When C₂Cd₂Ni₅V in P4/mbm is calculated with GGA-PBE, the largest spin moment on one atom is 0.250 μB. As measured, AlN (F-43m) has a smallest direct gap of 5.93 eV (film, spectroscopic ellipsometry). When zinc-blende aluminium nitride (+2% biaxial strain in the (111) plane) is calculated with GW (G0W0@PBE), the calculated smallest direct gap is 5.259 eV.